DFT results

We ran HSE06 on intermetallic Pd₂Au₃Sn₂ (space group C2/m) and found that its density of states within about 0.2 eV of the Fermi energy is 0.236 states/eV per atom.

When BeAg2SnS4 (space group I-4) is calculated with r²SCAN, the volume is 21 Å3/atom.

When TlTaF₆ (thallium tantalum fluoride) (space group R3̄m) is calculated with GGA-PBEsol, the volume is 17 Å3/atom.

We ran HSE06 on a neutral Sb-on-Au antisite in AuSb (space group Fm-3m) (32-atom cell, Sb-rich) (remark: doubtful: it includes the strain energy of another functional's geometry) and found that its defect formation energy is 0.4 eV.

When the (11-20) surface of AgAl7 (space group R-3m) (4.3 Å film) is calculated with EAM (force field), the surface formation energy is 1.1 J m-2.

We ran SevenNet-l3i5 (machine-learned potential) on the (010) surface of VCoNi₂Si₅ (vanadium cobalt nickel silicide) (space group Imm2) (5.7 Å thin film) and found that its surface formation energy is 1.6 J m-2.

We ran WC on a scandium-on-yttrium substitution (ScY) in intermetallic Y₃Ni₂AuIn₃ (space group P31m) (1-in-9 replacement) (remark: doubtful: it includes the strain energy of another functional's geometry) and found that its substitutional energy is 0.3 eV.

When intermetallic CoNiCu (space group P4/nmm) is calculated with HSE06, the calculated bandgap energy is 0.0 eV.

When the (112̄0) surface of intermetallic Mn₂Fe₂Co (space group R3m) (4.8 Å thin film) is calculated with SevenNet-l3i5 (machine-learned potential), the surface formation energy is 2.3 J m-2.

When intermetallic TaW₂Mo (space group Fm3̄m) is calculated with r²SCAN, the unit-cell parameter a is 6.382 angstrom, the ρ is 16.47 g/cm³, the mean nearest-neighbour (NN) spacing is 2.764 angstrom and the shortest interatomic distance is 2.764 angstrom.

When the (010) surface of LaAu3As2 (space group P-1) (14.1 Å film) is calculated with GGA-PBEsol, the density of states within about 0.2 eV of the Fermi energy is 0.169 states/eV per atom.

We ran EAM (force field) on the (010) surface of Ag2Al (space group P21/m) (8.9 Å film) and found that its surface formation energy is 1.1 J m-2.

When a germanium-on-aluminum substitution (GeAl) (site 1 of 4) in Ga₄Al₄N₇P (space group Pm) (1-in-8 replacement) is calculated with HSE06, the calculated energy gap between occupied and unoccupied states is 0.000 eV.

When Ti₃ZnN (titanium zinc nitride) (space group Cmcm) is calculated with r²SCAN, the unit-cell parameter a is 3.063 angstrom, the unit-cell parameter b is 10.63 angstrom and the unit-cell parameter c is 8.292 angstrom.

We ran MS1 on a platinum-on-zinc substitution (PtZn) (site 2 of 2) in zinc diarsenide (space group P2₁/c) (1-in-8 replacement) (remark: doubtful: it includes the strain energy of another functional's geometry) and found that its substitutional energy is 0.6 eV.

We ran HSE06 on the (010) surface of La2YIn3Te6 (space group C2/m) (13.3 Å film) and found that its surface formation energy is 0.5 J m-2.

We ran GGA-PBEsol on MgCd₃Zn₂Se₆ (magnesium cadmium zinc selenide) (space group Cm) and found that its harmonic average of the effective mass of holes over crystal directions is 0.253 m₀.

When intermetallic CrPtNi₆ (space group Fmmm) is calculated with PBEsol+DMFT, the largest paramagnetic-state d-shell local moment at long times is 3.339 μ_B and the largest unscreened (instantaneous) d-shell local moment is 3.650 μ_B.

When Pd3AuSn2Sb6 (space group R-3) is calculated with HSEsol, the density of states within about 0.4 eV of the Fermi energy is 0.359 states/eV per atom.

When a neutral ruthenium-on-zinc antisite (RuZn) in intermetallic RuPdZnGa (space group F4̄3m) (32-atom simulation cell, with respect to the elemental phases) is calculated with SG4 (remark: doubtful: it includes the strain energy of another functional's geometry), the defect formation energy is 2.0 eV.

We ran EV93 on the (010) surface of Cd₃Se₂Te (space group Imm2) (19.8 Å thin film) and found that its ionisation energy is 5.1 eV.

We ran r²SCAN on a neutral Ag-on-Ga antisite (next to 6 Ag and 6 Ga) in Ag6ZnGa5 (space group C2/m) (36-atom cell, from the pure elements) and found that its defect formation energy is 0.0 eV.

We ran HSE06 on the (112̄0) surface of ordered Zr₀.₅Ti₀.₅As (space group P6₃mc) (5.5 Å thin film) and found that its calculated bandgap energy is 0.0 eV.

When LaPt2 (Fd-3m) is measured, a = 7.781 Å (diffraction). When C15 LaPt₂ is calculated with r²SCAN, the unit-cell parameter a is 7.819 angstrom.

When InGa₅Al₂N₈ (indium gallium aluminum nitride) (space group P4̄2m) is calculated with OFR2, the calculated widest band gap in the vicinity of the Fermi level is 1.803 eV and the calculated energy gap between occupied and unoccupied states is 1.803 eV.

We ran GGA-PBEsol on intermetallic Y₂IrGa (space group P4/mmm) and found that its density of states within about 0.4 eV of the Fermi energy is 0.521 states/eV per atom.

When a neutral zinc-on-gallium antisite (ZnGa) in intermetallic RhZn₂Ga (space group P6₃/mmc) (32-atom simulation cell, with respect to the elemental phases) is calculated with GGA-PBEsol, the defect formation energy is 0.5 eV.

When Mn₂Ga₂Se₅ (manganese gallium selenide) (space group P3̄m1) is calculated with HSE06 (remark: not the ground state; doubtful: it includes the strain energy of another functional's geometry), the formation energy from the elements is -0.8 eV per atom.

When the (100) surface of intermetallic Sc₂RuZn₄ (space group P4/nmm) (6.7 Å thin film) is calculated with r²SCAN, the calculated bandgap energy is 0.0 eV.

We ran BEEF-vdW on the (110) surface of CrTiZrN₃ (chromium titanium zirconium nitride) (space group I4mm) (8.7 Å thin film) and found that its work function is 3.2 eV.

When a thin (100)-oriented layer of intermetallic BaGa₃Al (thickness ~11 Å, In replacing the outermost Al atoms) is calculated with HISS (remark: doubtful), the density of states within about 0.2 eV of the Fermi energy is 0.428 states/eV per atom.

When a potassium-on-lanthanum substitution (KLa) (next to 3 As and 3 Se) in La₈As₄PSe₃ (space group R3̄m) (1-in-16 replacement) is calculated with GGA-PBEsol, the substitutional energy is 2.1 eV.